Si [Cmcm, orthorhombic]; MS-PBEl; volume: 14.9 Å^3/atom [observed: Si (Fd-3m): volume = 20.02 Å³/atom (298 K, diffraction)]
Bi2SrO4 [C2/m, monoclinic], (100) biaxial strain, ε = -0.75%; HSE06+D3(BJ); theoretical energy band gap: 3.72 eV